{"compound": "orthorhombic GaTe₂Y₃", "space_group": "Immm", "method": "r2SCAN", "bulk modulus [GPa]": 60}
{"compound": "monoclinic Sc₃Te₆Tl₂", "space_group": "C2/m", "method": "r2SCAN", "bulk modulus [GPa]": 29}
{"compound": "tetragonal Ir₂V", "space_group": "P4/mmm", "method": "r2SCAN", "bulk modulus [GPa]": 323}
{"compound": "hexagonal HoInPt", "space_group": "P6̄2m", "method": "PBEsol", "bulk modulus [GPa]": 115}
{"compound": "orthorhombic CdS₂Y₄", "space_group": "Cmcm", "method": "r2SCAN", "bulk modulus [GPa]": 74}
{"compound": "Pb2Mg(BO3)2", "space_group": "C2/m", "method": "r2SCAN", "bulk modulus [GPa]": 82}
{"compound": "orthorhombic HfO₆V₂", "space_group": "Pbcn", "method": "r2SCAN+U", "bulk modulus [GPa]": 185}
{"compound": "cubic Li₃Nd₃O₁₂W₂", "space_group": "Ia3̄d", "method": "r2SCAN", "bulk modulus [GPa]": 135}
{"compound": "Y5Te7", "space_group": "C2/m", "method": "r2SCAN", "bulk modulus [GPa]": 52}
{"compound": "orthorhombic-I hafnium oxide", "method": "r2SCAN", "bulk modulus [GPa]": 240, "measured": "bulk modulus 220 GPa (at room temperature, by x-ray diffraction under pressure)"}
{"compound": "orthorhombic Ag₃Ga₈Y₃", "space_group": "Immm", "method": "PBEsol", "bulk modulus [GPa]": 92}
{"compound": "tetragonal CuLi₃O₃", "space_group": "P4₂/mnm", "method": "r2SCAN", "bulk modulus [GPa]": 86}
{"compound": "orthorhombic strontium azide (Sr(N₃)₂)", "space_group": "Fddd", "method": "r2SCAN+rVV10", "bulk modulus [GPa]": 46, "measured": "bulk modulus 26 GPa"}
{"compound": "orthorhombic AgCdGaTe₃", "space_group": "C222₁", "method": "r2SCAN", "bulk modulus [GPa]": 44}
{"compound": "SmCu2Ga2", "space_group": "I4/mmm", "method": "r2SCAN", "bulk modulus [GPa]": 101}
{"compound": "Ca3AsP", "space_group": "P21/c", "method": "r2SCAN+rVV10", "bulk modulus [GPa]": 45}